First-principles data

Compound  Symmetry  Case  Functional  Remark  Result  lab value
La2InScO6  R3  -  DFT-PBEsol  -  directionally averaged hole effective mass (harmonic mean) 1.633 m0  -
NaCaHSiO<sub>4</sub>  #4  -  DFT-PBEsol  -  lattice parameter a 5.394 angstrom; unit-cell edge length b 7.029 angstrom; unit-cell parameter c 5.463 angstrom  a = 5.708, b = 7.05, c = 5.469 Å (powder, diffraction, on the paper's own axes)
Al<sub>3</sub>In<sub>2</sub>GaSe<sub>6</sub>  -  2D form  DFT-r2SCAN  doubtful  electron affinity 3.62 eV  -
antifluorite Na<sub>2</sub>O(111)  -  12.8 Å thick  DFT-PBEsol  -  average distance from each atom to its closest neighbor 2.396 angstrom; film thickness measured between the outermost atomic centers 11.21 angstrom; smallest interatomic separation 2.395 angstrom  -